Simulation summary

Task: estimate the HSE06 result for BeZn2Te3 [Imm2].
Answer: computed band gap 2.8 eV

Q: What does HSE06@PBE give for ordered Ga₀.₅Al₀.₅Sb [R3m]?
A: The computed band gap is 0.6 eV.

Task: estimate the PBE result for GeSi₅ [I-4m2].
Answer: computed band gap 0.6 eV

Task: estimate the HSE06@PBE result for AlAsInP [Cm].
Answer: computed band gap 2.0 eV

Task: estimate the PBEsol result for BaHSiTl [P3m1].
Answer: computed band gap 0.2 eV

When MnBi2Te4 (R-3m) is measured, the band gap is 0.06 eV (film, 2 layers, 7 eV laser ARPES).
Task: estimate the r2SCAN+rVV10 result for a sheet of MnBi2Te4 [R-3m] (2 layers) (remark: not the ground state).
Answer: computed band gap 0.8 eV

Q: What does optB86b-vdW give for a sheet of HfSeTe [P3m1] (3 layers)?
A: The computed band gap is 0.0 eV.

Task: estimate the HSE06 result for ordered Si₀.₂₅Ge₀.₇₅ [P-4m2].
Answer: computed band gap 0.9 eV

When bulk Nb (Im-3m) is measured, the band gap is 0 eV (a metal, no gap).
Q: What does PBE give for the (111) surface of Nb [Im-3m] (13.2 Å film)?
A: The computed band gap is 0.0 eV.

Task: estimate the PBE0 result for Cl₃F₅I₃Sb [P1].
Answer: computed band gap 3.4 eV

Task: estimate the PBEsol result for HgMgSeTe [P3m1].
Answer: computed band gap 0.0 eV

Task: estimate the HSE06@PBE result for a thin film exposing the (10-10) face of TeZn (~11 Å thick, outermost Te replaced by Se).
Answer: computed band gap 2.2 eV

Q: What does r2SCAN+D3(BJ) give for the (11-20) surface of CdHgSTe [P3m1] (8.7 Å film)?
A: The computed band gap is 1.4 eV.

Measurements on bulk Zr0.5Ti0.5O2 (alloy, Pbcn) find a band gap of 3.65 eV (diffuse reflectance at room temperature).
Q: What does PBEsol give for a (100)-oriented ordered Zr₀.₅Ti₀.₅O₂ surface [I-4m2] (thickness t = 5.8 Å)?
A: The computed band gap is 2.5 eV.

Measurements on bulk OPb (massicot, Pbcm) find a band gap of 2.8 eV.
Task: estimate the HSEsol result for a freestanding sheet of beta-OPb [Pbcm] (3-layer).
Answer: computed band gap 3.1 eV

Task: estimate the PBEsol result for Y8Bi3SbS6 [P-6m2].
Answer: computed band gap 0.0 eV

Q: What does revPBE give for Mn₂NiPt [Cmmm]?
A: The computed band gap is 0.0 eV.

Q: What does optB88-vdW give for a (001)-oriented CrB-type CaSi surface (thickness t = 9.7 Å)?
A: The computed band gap is 0.0 eV.

Task: estimate the HSE06@PBE result for B₂NP [R3m].
Answer: computed band gap 1.0 eV

Q: What does HSE06 give for a freestanding sheet of Pt₂S₂SeSnTe₃?
A: The computed band gap is 1.8 eV.

Q: What does HSE03 give for SnGe2Se3 [Cm] (remark: doubtful: the gap is so narrow that the bands may be crossed or inverted)?
A: The computed band gap is 0.1 eV.

Q: What does HSE06@PBE give for SeSn₃Te₂ [P-3m1] (remark: doubtful: the step to a band edge, which was taken from another method's bands, may not hold here)?
A: The computed band gap is 0.0 eV.

Task: estimate the PBE result for a (111)-oriented antifluorite K₂Se surface (thickness t = 4.3 Å).
Answer: computed band gap 2.0 eV

Q: What does PBE0@PBE give for Ge₂O₈SiZr [P2/m]?
A: The computed band gap is 4.3 eV.

Experiment gives I2Pb (P63mc) an optical gap of 2.58 eV (nanostructure, 3 layers, 3 nm, 4 K, exciton photoluminescence peak wavelength).
Task: estimate the HSE06 result for a freestanding sheet of 6R-I₂Pb (4-layer).
Answer: computed band gap 3.0 eV

Task: estimate the HSE06@PBE result for a (11-20)-oriented AlAsBN surface [R3m] (thickness t = 8.1 Å).
Answer: computed band gap 1.3 eV

When S2W (R3m) is measured, the band gap is 2.38 eV (nanostructure, 1 layer, 295 K, scanning tunnelling spectroscopy).
Q: What does LDA give for a freestanding sheet of 3R-S₂W [R3m] (2-layer)?
A: The computed band gap is 1.3 eV.

Task: estimate the PBE result for L12-ordered CoPd₃.
Answer: computed band gap 0.0 eV

Task: estimate the HSE06 result for a freestanding sheet of ordered In₀.₅Ga₀.₅S.
Answer: computed band gap 3.1 eV

In experiments on bulk HfO2 (monoclinic, P21/c), the band gap is 5.8 eV.
Task: estimate the HSE06@PBE result for a (010)-oriented baddeleyite-type HfO₂ surface (thickness t = 7.8 Å).
Answer: computed band gap 3.4 eV

Task: estimate the HSEsol result for N₂SiZn [P3m1].
Answer: computed band gap 2.1 eV

Measurements on In0.5Al0.5P (alloy, F-43m) find a smallest direct gap of 2.69 eV (film, 5 K).
Task: estimate the HSE06@PBE result for a (11-20)-oriented CuPt-ordered In₀.₅Al₀.₅P surface (thickness t = 8.0 Å).
Answer: computed band gap 2.1 eV